PBE run on NbVAsP (Imm2) finished: DOS near EF (about ±0.2 eV) = 0.331 states/eV per atom
PBEsol run on Pb4S3Se(11-20) surface (R-3m), t_film = 10.5 Å finished: average nearest-neighbor distance = 2.839 Å, distance between the top and bottom atomic planes of the slab = 8.507 Å, shortest interatomic distance d_min = 2.772 Å
SevenNet-l3i5 (machine-learned potential) run on PtPdCu2(010) surface (C2/m), t_film = 4.1 Å finished: surface energy per unit area = 1.80 J/m²
PW91 run on Ni3Sn4(001) surface (C2/m), t_film = 10.2 Å finished: electron work function = 4.33 eV
PBE+D3(BJ) run on SnO2 (tin dioxide) (P3_121), (0001)-oriented surface, t_film = 8.3 Å finished: calculated band gap = 1.78 eV; vs measured: bulk SnO2 (rutile, P42/mnm): band gap 3.8 eV (powder, UV-vis-NIR diffuse reflectance)
LDA run on TaNbAsP(100) surface (Imm2), t_film = 10.1 Å finished: DOS near EF (about ±0.2 eV) = 0.510 states/eV per atom
LDA run on bcc tantalum finished: DOS near EF (about ±0.2 eV) = 1.325 states/eV per atom, Fermi velocity averaged over the Fermi surface = 6.101 10⁵ m/s
HSE06@PBE run on Mo2S2SeTe (Cm), free-standing 2D crystal, 1 ML (remark: doubtful) finished: E_vac − E_CBM = 3.07 eV